compound & symmetry & case & theory & remark & result & measured \\
\hline
Cu: the Cu(111) surface with 1 Cl, 2 O and 1 H added, structure 870d89 & - & - & r2SCAN meta-GGA & - & energy relative to the initial configuration -0.89 eV & - \\
A15 Nb3Rh & - & - & DFT (PBE) & - & ρ 9.20 g/cc; energy relative to competing phases -71 meV atom⁻¹; cohesive energy of the solid 6.96 eV atom⁻¹; D(EF) 0.70 per eV per atom & - \\
tetragonal Pr2Co2B2Cl & P-4m2 & - & r2SCAN meta-GGA & 4f moments left out & net magnetic moment μ 0.00 μB per atom & - \\
tetragonal Zr2Si2AsTe & I4/mmm & - & r2SCAN meta-GGA & - & ΔHf -0.85 eV atom⁻¹ & - \\
Ge:Ga ([Ga] = 10^20 cm⁻³) grown at 900 °C & - & - & VASP (PBEsol with hybrid band edges) & - & log10 of the p-type carrier density in 1/cm³ 20.00; base-10 logarithm of the equilibrium solubility in cm⁻³ 20.67; solute supersaturation Δμ -0.464 eV & - \\
cubic AlAcO3 & Pm-3m & - & r2SCAN meta-GGA & - & elastic shear modulus 135 GPa; Young modulus 331 GPa & - \\
GaSb incorporating 14% AlSb and 10^19.8 zinc atoms per cm³, grown at 700 °C with anion share 0.9 under a hydrogen pressure of 10^−1 bar and subsequently heat-treated at 400 °C & - & - & HSE (33% exact exchange) defect energies in mass action & in holes, at the solubility limit & common logarithm of the doping limit per cubic centimetre 20.47 & - \\
rhombohedral InAsO3 & R-3 & - & DD-RSH-CAM & - & calculated Eg (DD-RSH-CAM) 1.35 eV & - \\
HgAl2S4 & I-4 & - & r2SCAN meta-GGA & - & ρ 3.99 g/cc; energy relative to competing phases -32 meV atom⁻¹; cohesive energy of the solid 3.77 eV atom⁻¹ & density = 4.08 g/cm³ (direct experimental density, not x-ray) \\
monoclinic AlTaO4 & P2/c & - & r2SCAN meta-GGA & - & net magnetic moment μ 0.00 μB per atom & - \\
SiC: 4H-SiC with 3 O added, structure c930fd & - & - & our DFT code (PBEsol) & - & energy relative to the initial configuration -0.88 eV & - \\
AlAs with 20% InAs, doped with 10^19 cm⁻³ Cd and 10^18.7 cm⁻³ Te, grown at 900 °C with anion share 0.85 & - & - & VASP (PBEsol with hybrid band edges) & - & log10 of the p-type carrier density in 1/cm³ 17.73; base-10 logarithm of the equilibrium solubility in cm⁻³ 19.17; solute supersaturation Δμ -0.0918 eV & - \\
tetragonal Cu2Al & I4/mmm & (1 1 0) surface & r2SCAN meta-GGA & on (110), nearest to Cu & H2 dissociation barrier starting from the gas-phase molecule at the r2SCAN level 0.62 eV; TS energy for H2 bond scission calculated with the r2SCAN meta-GGA 0.62 eV; adsorption energy ΔE_ads of H2 dissociated into neighboring fragments, calculated with r2SCAN -0.26 eV & - \\
orthorhombic CaThPt3 & Cmmm & - & r2SCAN+rVV10 & - & net magnetic moment μ 0.00 μB per atom & - \\
trigonal K2Pt3 & P-3m1 & - & r2SCAN+rVV10 & - & ΔHf -0.13 eV atom⁻¹ & - \\
rhombohedral Ru5Ir3B4 & R3m & - & r2SCAN meta-GGA & - & cell volume per atom 11.4 Å³/atom & - \\
hexagonal IrPt2B2 & P63/mmc & - & the learned potential PET-MAD, at its own relaxed structure and not DFT's & - & volume V after geometry optimisation with a machine-learned force field 12.11 Å³/atom; formation energy ΔEf with structures relaxed and evaluated by a machine-learned interatomic potential -0.209 eV atom⁻¹; ML-potential decomposition energy (negative if stable, all structures relaxed with the same potential) 74 meV atom⁻¹ & - \\
RbBaH3 & R-3 & - & an estimate of Eu²⁺'s light (r2SCAN+U ΔSCF and a learned potential's force constants) & - & estimated Eu²⁺ Stokes shift 0.49 eV; estimated Eu(II) PL linewidth at room temperature 388 meV & - \\
tetragonal CsZr2Sn2Te2 & I4/mmm & (0 0 1) surface, another cut & r2SCAN meta-GGA & - & surface energy σ 0.53 J/m2 & - \\
cubic ordered CsI0.5Br0.5 & Fm-3m & - & HSE06 hybrid DFT & - & calculated min. direct gap 5.37 eV & - \\
orthorhombic HfSnS3 & Pnma & - & r2SCAN+rVV10 & - & cell volume per atom 23.7 Å³/atom & volume = 23.42 Å³/atom (diffraction) \\
orthorhombic NdNiC2 & Amm2 & (1 0 0) surface & PET-MAD, on a structure that it relaxed and DFT didn't & - & H adsorption energy from a machine-learned potential (structure relaxed with the same potential) -1.02 eV; C adsorption energy from a machine-learned potential (structure relaxed with the same potential) 1.92 eV; MLIP adsorption energy of CH3 (MLIP-relaxed structure) -0.84 eV & - \\
⅓ Cl + ⅓ H + ⅓ N on diamond (111) & - & - & DFT (PBEsol) & - & reaction energy for surface grafting 0.533 eV per site & - \\
+1% strained surface of H3CO–Si(O)(O)–CH2–Si–Br dimers & - & - & VASP (PBE, initial state) & - & O(1s) core-electron binding energy shift -0.32 eV; Si 2p core-level shift of the left atom 1.37 eV; Si(2p) core-electron binding energy shift at the right atom 0.37 eV & - \\
tetragonal ThCu2Ge2 & I4/mmm & - & r2SCAN+rVV10 & - & ρ 9.66 g/cc; energy relative to competing phases -82 meV atom⁻¹; cohesive energy of the solid 5.10 eV atom⁻¹; D(EF) 0.30 per eV per atom & - \\
Ba2GdAlO5 & P21/m & - & r2SCAN meta-GGA & - & cell volume per atom 16.3 Å³/atom & - \\
LaUSe2 & R-3m & - & r2SCAN meta-GGA & - & ΔHf -1.84 eV atom⁻¹ & - \\
spinel Lu2MgS4 & - & - & r2SCAN meta-GGA & - & net magnetic moment μ 0.00 μB per atom & - \\
cubic LuNiAs & F-43m & - & r2SCAN meta-GGA & - & ΔHf -1.01 eV atom⁻¹ & - \\
LaErAl4 & P-3m1 & interstitial H & r2SCAN meta-GGA & 4f moments left out & H binding energy (one added atom) -0.05 eV; volume change on inserting one H atom 4.1 Å3; change in total magnetic moment of the cell on adding one H atom 0.00 Bohr magnetons & - \\
F|Ge2|F at +3% strain with 5×10¹² electrons per cm² & - & - & r2SCAN meta-GGA & - & band gap change due to the Stark effect -10 meV & - \\
orthorhombic CsSiN2H & Immm & (1 1 0) surface & r2SCAN+rVV10 & - & surface energy σ 0.19 J/m2 & - \\